Simulation summary

compound & space group & system & lab value & theory & result \\
\hline
(010) LiO surface & Pnma & 9.8 Å thick layer & - & HSE06 & ionization energy 6.21 eV \\
Be2PN3 & Cmc2_1 & - & a = 8.461, b = 4.878, c = 4.569 Å (powder X-ray diffraction, on the paper's own axes) & HSE06 & lattice constant a 8.408 Å; lattice constant b 4.860 Å; lattice constant c 4.550 Å \\